{"compound": "fcc platinum", "method": "DFT (LDA)", "density of states within about 0.4 eV of the Fermi energy [states/eV per atom]": 1.500, "direction-averaged Drude plasma frequency [eV]": 8.862, "orientation-averaged ρλ product [10⁻¹⁶ Ω m²]": 3.433, "experiment": "plasma energy 5.15 eV (Drude fit by eye to infrared optical constants)"}
{"compound": "ZnSnN2 (zinc tin nitride)", "space_group": "R3m", "system": "(11-20)-oriented surface, 5.1 Å film", "method": "DFT-PBE", "E_vac − E_VBM [eV]": 5.2}